HSE06, corrected for spin-orbit coupling run on Y5Pb3 (space group P63/mcm) finished: ΔHf = -0.8 eV per atom [expt.: formation enthalpy = -518.4 kJ/mol, or -0.6716 eV/atom (high-temperature direct synthesis calorimetry)]
HSE run on CsCl-type TiRu finished: ΔHf = -1.0 eV per atom [expt.: formation enthalpy = -154 kJ/mol (calorimetry)]
revPBE run on hexacarbonylchromium(0) (space group Pnma) (remark: it relaxed far from the starting structure) finished: ΔHf = -0.8 eV per atom
r²SCAN run on Na2ZnSn2S6 (space group Fdd2) finished: ΔHf = -0.9 eV per atom
vdW-DF2 run on B2 PdAl finished: ΔHf = -0.8 eV per atom [expt.: PdAl (phase not stated): formation enthalpy = -180 kJ/mol]
GGA-PBE run on W5B21 (space group P63/m) finished: ΔHf = -0.2 eV per atom
r²SCAN+rVV10 run on C15 ZrFe2 finished: ΔHf = -0.2 eV per atom [expt.: formation enthalpy = -75 kJ/mol (298.15 K, value recommended from a review of earlier thermodynamic measurements)]
MS2 run on Na2O (space group Fm-3m) finished: ΔHf = -1.2 eV per atom [expt.: formation enthalpy = -99 kcal/mol (298 K)]
r²SCANh run on fluorite terbium(IV) oxide (space group Fm-3m), 4f electrons not frozen in the core finished: ΔHf = -3.3 eV per atom [expt.: formation enthalpy = -971.4 kJ/mol (powder, solution calorimetry on a series of terbium oxides)]
r²SCAN+rVV10, corrected for spin-orbit coupling run on tetragonal CsAuI3 perovskite finished: ΔHf = -0.8 eV per atom
PBE0 run on K3SmAs2S8 (space group C2/c) finished: ΔHf = -1.0 eV per atom
optB86b-vdW run on CaSnSiO5 (space group C2/c) finished: ΔHf = -2.7 eV per atom